Formula, Symmetry, Case, Functional, Remark, Result, experimental value
Bi₂O₃ (bismuth sesquioxide), "P2/c, no. 13", -, HSE06, -, computed band gap E_g 3.23 eV, Bi2O3 (α): band gap = 2.85 eV (indirect)
benitoite-type BaTiSi₃O₉, -, Hᵢ, "r2SCAN, against HSE06's band edges", -, "depth of the donor charge transition level from the CBM 1.52 eV; deepest defect energy level (above the VBM or below the CBM, whichever is closer) 1.52 eV; defect formation energy of the +1 hydrogen interstitial at the valence band edge with respect to gaseous H₂ -1.95 eV", -
double perovskite NiMnIn₂O₆, -, -, r2SCAN+U, -, E_form -1.75 eV per atom, -
Ta6W5Sn2, P4/mmm, -, r2SCAN, -, density ρ 15.69 g/cc; cohesive energy 7.29 eV per atom; total density of states (TDOS) at E_F 0.705 per eV per atom, -
Cs₂Cu₂MgI₃Br₃, "P2₁/m, no. 11", (101) surface plane, r2SCAN+rVV10, -, ionization energy 4.41 eV, -
TlMo(PO4)3, R-3, interstitial Ag, r2SCAN, may include the filling of a band, Ag binding energy (one added atom) 0.20 eV, -
beta-germanium disulphide, -, -, r2SCAN+rVV10, -, E_form -0.39 eV per atom, "formation enthalpy = -125 kJ/mol (at 298 K, by fluorine bomb calorimetry)"
MgHgSn2As4, I-4, interstitial H, "r2SCAN+rVV10, against HSE06's band edges", -, "ΔE_form(H_i, q = +1) at the VBM 0.80 eV", -
Bi5HgO5(NO3)4F3, P1, -, HSE06, -, computed band gap E_g 3.51 eV, -
Ge2TeS, P63mc, (0001) surface, r2SCAN, may be polar, γ_surf 0.07 J m⁻², -
Ge2WO6, Cmmm, -, r2SCAN+rVV10, -, computed direct gap E_g^dir 0.26 eV, -
Zn2NiRe2TeO14, P-3, -, r2SCAN+rVV10, -, cell volume per atom 12.5 Å3/atom, -
LiBa₂Mg₂Al₅N₈, "P1̄, no. 2", -, HSE06, -, cell volume per atom 12.4 Å3/atom, -
Ca₃HfSnO₇, "Pmc2₁, no. 26", -, r2SCAN, -, cell volume per atom 13.2 Å3/atom, -
Cu₂₃O₁₂, "P3̄m1, no. 164", -, HSE06, -, E_form -0.47 eV per atom, -
NiIrSb₂, "Pnnm, no. 58", "(120) surface plane, no spin", r2SCAN+rVV10, -, work function φ 4.77 eV, -